formula	symmetry	theory	V/N [Å³ per atom]	lab value
InZr4N3	P63/mmc	r2SCAN meta-GGA	14.7	-
potassium sodium titanium oxide (KNaTiO<sub>3</sub>)	C2/c	r2SCAN meta-GGA	14.2	-
Mg-Ni-Rh compound Mg<sub>3</sub>NiRh<sub>2</sub>	Cmmm	r2SCAN meta-GGA	14.5	-
cubic Ba2CoWO6	#225	r2SCAN+U	13.4	volume = 13.30 Å³/atom (diffraction)
tantalum niobium carbide (Ta<sub>4</sub>Nb<sub>2</sub>C<sub>5</sub>)	C2/m	DFT-LDA	11.6	-
LiCoPO4	Cc	r2SCAN+U	12.0	LiCoPO4 (Pnma): volume = 10.12 Å³/atom (298 K, diffraction)
rhodium aluminum silicide (Rh<sub>4</sub>AlSi<sub>3</sub>)	R3	r2SCAN meta-GGA	13.1	-
yttrium palladium silicide (YPd<sub>2</sub>Si<sub>2</sub>)	I4/mmm	r2SCAN meta-GGA	17.0	-
barium tin oxide (Ba<sub>3</sub>SnO<sub>4</sub>)	Pnma	r2SCAN meta-GGA	21.4	-
lead titanium molybdenum oxide (Pb<sub>27</sub>Ti<sub>2</sub>MoO<sub>33</sub>)	P1	r2SCAN+rVV10	18.1	-
calcium titanium oxide (Ca<sub>2</sub>Ti<sub>3</sub>O<sub>8</sub>)	C2/m	r2SCAN+rVV10	12.2	-
tetragonal TbPt7Ge2	#139	r2SCAN meta-GGA	16.9	-
NaCl-type barium polonide	-	r2SCAN+rVV10	45.6	-
Fe-Ni-Ga compound Fe<sub>2</sub>NiGa	F-43m	r2SCAN meta-GGA	11.7	Fe2NiGa (Fm-3m): volume = 12.07 Å³/atom (diffraction)
calcite-type manganese(II) carbonate	-	r2SCAN+U+rVV10	10.2	volume = 10.29 Å³/atom (295 K, diffraction)
tantalum copper germanide (TaCuGe<sub>2</sub>)	P4/nmm	r2SCAN meta-GGA	15.1	-